First-principles data

| Crystal | Symmetry | System | Theory | Remark | Result | expt. |
|---|---|---|---|---|---|---|
| CoNi7 | Fm-3m | - | DFT (PBEsol) | - | net magnetic moment 0.74 μB per atom | - |
| Zr3C2 | P4/mbm | - | DFT (PBEsol) | - | formation energy -0.33 eV per atom | - |
| NiSe5SF2 | P1 | - | HSE06 hybrid DFT | - | calculated smallest direct gap 2.259 eV | - |
| Hf3NbN | Pm-3m | - | PET-OMat-S (machine-learned potential) | - | longitudinal speed of sound in a polycrystal 4.749 km/s; transverse speed of sound in a polycrystal 2.633 km/s; elastic Debye temperature 335.4 K | - |
| GeSiC | P-3m1 | - | GFN1-xTB (tight binding) | - | density of states within about 0.2 eV of the Fermi level 0.232 states/eV per atom | - |
| Ca2CeAgS4 | P2/m | - | HSE06 hybrid DFT | doubtful: it includes the strain energy of another functional's geometry | formation energy -1.93 eV per atom | - |
| PbSiOSe2 | P2_12_12_1 | - | HSE06 hybrid DFT | - | volume 25.3 Å³ per atom | - |
| TiCo2 | I4_1/amd | - | EAM (force field) | - | volume 13.1 Å³ per atom | TiCo2 (Fd-3m): volume 12.55 Å³/atom (diffraction) |
| LaPd4Si | Cmmm | - | MACE-MPA-0 (machine-learned potential) | - | bulk modulus 126 GPa | - |
| Mo2VReTe8 | Imm2 | +2% biaxial strain in the (010) plane, other dimensions held | HSE06 hybrid DFT | - | calculated smallest direct gap 1.022 eV | - |
| HfTi3Ge4 | Pmmm | on the lattice of HfTi3Si4 | DFT-LDA | - | density of states within about 0.2 eV of the Fermi level 0.493 states/eV per atom | - |
| Ti3Sb4 | I4/mmm | - | r2SCAN meta-GGA | - | density 7.061 g/cm³; mean distance to the nearest neighbour 2.851 Å; lattice constant a 3.676 Å; lattice constant c 21.95 Å; mean distance from the Ti site to its first shell of neighbours 3.100 Å | - |
| 1T-PtSe2 | P-3m1 | - | r2SCAN+rVV10 | - | volume 21.2 Å³ per atom | volume 20.18 Å³/atom (diffraction) |
| C14H4I6N4 | P-1 | - | DD-RSH-CAM | - | calculated band gap 3.42 eV | - |
| Be12Ta | I4/mmm | - | DFT (PBEsol) | - | volume 8.5 Å³ per atom | - |
| ScGa6As7 | R3m | - | DFT (PBEsol) | - | volume 23.4 Å³ per atom | - |
| Pd3Sn7 | Im-3m | - | r2SCAN meta-GGA | - | formation energy -0.19 eV per atom | - |
| VRhTe | F-43m | - | SevenNet-l3i5 (machine-learned potential) | - | volume 19.7 Å³ per atom | - |
| MgZnSn2O6 | R3 | on the lattice of ZnCdSn2O6 | r2SCAN meta-GGA | - | hole mass (harmonic mean over directions) 2.024 m_e | - |
| PSe2 | R-3m | - | r2SCAN+D3(BJ) | - | volume 21.2 Å³ per atom | - |
| CaMg3Ge8O20 | Pm | - | DFT (PBEsol) | - | onset of strong absorption (10 per μm) 4.411 eV; reflectance at 589 nm 11.80 %; refractive index at 589 nm 2.046; extinction coefficient at 589 nm 0.000; refractive index at 193 nm 2.220; extinction coefficient at 193 nm 0.556 | - |
| Na2AgAuTe2 | Amm2 | - | DFT (PBEsol) | - | density of states within about 0.4 eV of the Fermi level 0.044 states/eV per atom; energy relative to the P-6m2 order 3.398 meV/atom | - |
| TiMoIr2Co4 | Cmmm | - | SevenNet-l3i5 (machine-learned potential) | without LO-TO splitting | highest zone-center phonon frequency 240 cm⁻¹ | - |
| SbB3N4 | Amm2 | - | HSE06 hybrid DFT | - | calculated band gap 0.00 eV | - |
| C6F4Br2 | P2_1/c | - | rVV10 | - | hole mass (harmonic mean over directions) 2.025 m_e | - |
| zinc-blende GaN | F-43m | -0.8% uniaxial strain along [110] | Stillinger-Weber (force field) | - | volume 11.4 Å³ per atom | unstrained GaN (P63mc): volume 11.52 Å³/atom (diffraction) |
| In2AlP2As | P3m1 | +0.8% biaxial strain in the (0001) plane | HSE06 hybrid DFT | - | volume 25.0 Å³ per atom | - |
| RuAl2 | Pnma | - | optB88-vdW | - | density of states within about 0.4 eV of the Fermi level 0.403 states/eV per atom; energy relative to the Fddd structure 92.71 meV/atom | - |
| C2N2S3 | Pnma | - | rev-vdW-DF2 | doubtful | hole mass (harmonic mean over directions) 2.248 m_e | - |
| RhAuCu4 | Pmmm | +3% biaxial strain in the (001) plane | DFT (PBEsol) | - | volume 13.2 Å³ per atom | - |
| SnBr2 | P-3m1 | - | BEEF-vdW | - | elastic constant C33 14.20 GPa; elastic constant C44 3.98 GPa; Poisson's ratio (Hill average) 0.297 | - |
| Sr6LiMgIn4 | C2/m | -1% uniaxial strain along [100] | HISS | - | calculated band gap 0.00 eV | - |